| crystal | space group | case | observed | method | net magnetization [Bohr magnetons per atom] |
|---|---|---|---|---|---|
| NiFe | Pmm2, no. 25 | - | Fe0.5Ni0.5 (alloy, Fm-3m): saturation moment per atom = 1.65 μB (magnetisation) | DFT-PBEsol | 1.59 |
| Fe2CoPt | Cmcm | +4.5% shear strain between [010] and [100] | - | DFT-PBEsol | 1.85 |